{"formula": "rhombohedral Sc4Ag2PdAl", "sg": "R-3m", "xc": "r²SCAN", "calculated bandgap [eV]": 0.00}
{"formula": "laitakarite (Bi4Se3)", "sg": "R-3m", "case": "ε_[0001] = -1.2%, uniaxial", "xc": "PET-OMat-S+D3(BJ) (machine-learned potential)", "volume per atom [Å^3/atom]": 29.8, "lab value": "unstrained Bi4Se3 (R-3m): volume = 30.08 Å³/atom (diffraction)"}
{"formula": "monoclinic elemental selenium", "sg": "C2/m", "case": "at a pressure of 6 GPa", "xc": "rev-vdW-DF2", "lattice constant a [Å]": 8.471, "unit-cell parameter b [Å]": 8.226, "lattice parameter c [Å]": 5.274, "mass per unit volume [g cm⁻³]": 6.230, "lab value": "Se (hexagonal chains, P3121) at ambient pressure: density = 4.81 g/cm³ (298 K)"}
{"formula": "Sn3ZrSSe7", "sg": "Cm", "xc": "r2SCAN+rVV10", "calculated bandgap [eV]": 0.22}